First-principles data

crystal & space group & case & method & calculated band gap [eV] & measured \\
\hline
Al3 O6 Y1 & Pm & - & LDA & 3.34 & - \\
h-BN & P63/mmc & at 0.5 gigapascals & HSE06@PBE & 4.70 & BN (h-BN, P63/mmc) at ambient pressure: band gap = 5.9 eV (approximate) \\
ordered Ta0.5Nb0.5P & C2 & - & r²SCAN & 0.00 & - \\
Hf1 S3 Se3 Sn2 & P3m1 & - & HSE06 & 0.99 & - \\
La2LuAlO6 & R3 & - & GGA-PBE & 4.01 & - \\
Bi1 Cl12 Cs4 Ta1 & R-3m & biaxially strained by -1% in the (0001) plane & GGA-PBE & 1.13 & - \\
ordered Mg0.5Zn0.5O & P4mm & - & GW (G₀W₀@PBE) & 3.64 & Mg0.5Zn0.5O (alloy): band gap = 4.5 eV (film) \\
Ge2 Ni3 Pd1 Si2 & Pm & biaxially strained by +1.6% in the (100) plane & r²SCAN & 0.00 & - \\
Hg4Te3Se & P-43m & on the lattice of Cd4Te3Se & LDA+U & 0.00 & - \\
Ge7Si & P3m1 & - & SCAN & 0.24 & - \\
Cl4 Ga1 Li1 & C2/m & - & HSE06@PBE & 4.53 & - \\
Ga1 N3 Sc1 Y1 & P3m1 & - & GGA-PBEsol & 0.71 & - \\
B1 In1 N1 P1 & P3m1 & biaxially strained by -1.6% in the (0001) plane & HSE06 & 0.65 & - \\
perovskite BaZrS3 & - & biaxially strained by +2% in the (100) plane & LDA & 0.64 & unstrained BaZrS3 (Pnma): band gap = 1.92 eV (single crystal, 295 K, band-to-band photoluminescence) \\
Ga1 Se2 Tl1 & I4/mcm & - & GW (G₀W₀@PBE) & 1.16 & Ga1 Se2 Tl1 (C2/c): band gap = 1.93 eV \\
O8 Si1 Ti1 Zr2 & I-4m2 & - & mBJ & 4.55 & - \\